## CoAl2SO8 in Cmmm, No. 65
HSEsol results
maximum local spin moment: 0.865 μB

## SnTe3 in Pmmn, No. 59
DFT-HSE06 results
remark: doubtful: it includes the strain energy of another functional's geometry
ΔHf: 0.0 eV/atom

## Co2IrNi3Ga2 in P-4m2, No. 115, biaxially strained by +1.5% in the (001) plane
CHGNet 0.3.0 (machine-learned potential) results
remark: doubtful: it relaxed to a cell whose proportions differ from the given one's by over 8%
volume per atom: 12 Å3/atom

## In2Si in Fm-3m, No. 225
vdW-DF-cx results
remark: doubtful
D(E) averaged from about 0.2 eV below to about 0.2 eV above EF: 0.206 states/eV per atom

## scheelite-type YVO4
DFT-HSE06 results
calculated energy gap: 4.5 eV
experimental value: YVO4 (I41/amd): band gap = 3.5 eV (host of activated phosphor)

## Ge2H6O2Se in Cmcm, No. 63
PBEsol+D3(BJ) results
calculated lowest direct band-gap energy E_dir: 2.534 eV

## ScHfIrCo in F-43m, No. 216, biaxially strained by -1% in the (110) plane
DFT-PBEsol results
magnetic moment: 0.2 μB per atom

## MgTiO3 in Cmcm, No. 63
WC results
calculated lowest direct band-gap energy E_dir: 2.149 eV
experimental value: MgTiO3 (geikielite, R-3): band gap = 3.7 eV

## NaAu3HfTe4 in P-43m, No. 215
DFT-HSE06 results
remark: doubtful: it includes the strain energy of another functional's geometry
ΔHf: -0.6 eV/atom

## CdGaBiSe in R3m, No. 160
DFT-r2SCAN results
ΔHf: -0.4 eV/atom

## La4YZr3Bi2Sb2 in C2, No. 5
HSE12s results
D(E) averaged from about 0.4 eV below to about 0.4 eV above EF: 1.101 states/eV per atom

## Sn2MnSe3S3 in Cm, No. 8, biaxially strained by +0.5% in the (001) plane
r²SCAN+rVV10 results
lattice parameter a: 13.68 Å
unit-cell edge length b: 3.684 Å
unit-cell edge length c: 8.735 Å
crystal density: 4.910 g cm⁻³
mean nearest-neighbour (NN) spacing: 2.522 Å
shortest bond length from Se to its first coordination sphere: 2.519 Å

## PdPtSi2 in P4mm
MACE-MPA-0 (machine-learned potential) results
volume per atom: 14 Å3/atom

## NbCo3 in I4/mmm, No. 139
PBEsol+SOC results
magnetic moment: 0.5 μB per atom
experimental value: NbCo3 (C15, Fd-3m): saturation moment per atom = 0.128 μB

## Ba4Pd4Li3CdZn4 in R3m
DFT-r2SCAN results
second-order elastic constant C33: 47.63 GPa
second-order elastic constant C44: 9.89 GPa
VRH Poisson's ratio: 0.345
polycrystalline longitudinal elastic wave velocity vl: 3.188 km s⁻¹
polycrystalline transverse sound velocity: 1.552 km s⁻¹
θD from the mean sound velocity: 177.5 K

## MnIr2Si in Fm-3m
DFT-PBEsol results
ΔHf: -0.4 eV/atom

## CoPt3Ni3 in Imm2, No. 44
EAM (force field) results
Voigt–Reuss–Hill shear modulus: 56.66 GPa
modulus of elasticity (Hill average): 155.6 GPa
VRH Poisson's ratio: 0.373
polycrystalline longitudinal elastic wave velocity vl: 4.231 km s⁻¹
polycrystalline transverse sound velocity: 1.905 km s⁻¹
θD from the mean sound velocity: 275.9 K

## Hg3S2Se in R3m, No. 160
DFT-HSE06 results
ΔHf: -0.3 eV/atom

## MnNi4Ge6 in I-42m, No. 121
DFT-r2SCAN results
D(E) averaged from about 0.4 eV below to about 0.4 eV above EF: 0.438 states/eV per atom
degree of spin polarisation around EF: -11.50 %
Voigt–Reuss–Hill shear modulus: 37.38 GPa
modulus of elasticity (Hill average): 101.5 GPa
second-order elastic constant C11: 163.3 GPa
second-order elastic constant C12: 119.2 GPa

## ordered Hf1.5Ti0.5Pt3 in Amm2, No. 38
DFT-r2SCAN results
largest Ti–ligand distance in the first coordination shell: 3.425 Å

## Cu7Co in I4/mmm
PET-OMat-S (machine-learned potential) results
θD from the mean sound velocity: 358.5 K

## C4H5F3O3 in P-1, No. 2, P = 6 GPa
r²SCAN+D4 results
volume per atom: 8 Å3/atom
experimental value: C4H5F3O3 (P-1) at ambient pressure: volume = 9.98 Å³/atom (100 K, diffraction)

## Sr4Sb2S in I4/mmm, No. 139
vdW-DF2 results
remark: without LO-TO splitting
ω_max(Γ): 320 cm^-1

## Ti8ZnC4 in I4/m, No. 87
mBEEF results
remark: doubtful: the average over energy may be far from the value at the Fermi level itself, and can even change the other way
D(E) averaged from about 0.4 eV below to about 0.4 eV above EF: 0.655 states/eV per atom